First-principles data

formula, space group, case, theory, result, lab value
baddeleyite-type hafnium oxide, -, -, GGA-PBEsol, volume 11.4 Å³/atom, volume 11.53 Å³/atom (diffraction)
Ga2Al3PAs4, I-4m2, -, GGA-PBE, electron effective mass 0.16 m_e, -
Sb2Te3, R-3m, "Pb substituting for Sb, under -1% of biaxial strain in the (0001) plane, 1 in 14", PET-OMat-S+D3(BJ) (machine-learned potential), substitution energy -0.45 eV, -
SiSn (11-20), "P3m1, trigonal", "8.5 Å film, hydrogen-capped", GGA-PBE, computed smallest direct gap 1.353 eV, -
GST124, -, 2D form, GGA-PBEsol, electron affinity 4.11 eV, -
γ-GaSe, R3m, "sheet, 2 layers", PBE+D3(BJ), cleavage energy 0.31 J/m2, -
tetragonal LaC2, I4/mmm, "(001) surface, 13.1 Å film", GGA-PBEsol, work function 4.10 eV, -
tetragonal CsAuI3, -, -, GGA-PBE, formation energy -0.86 eV/atom, -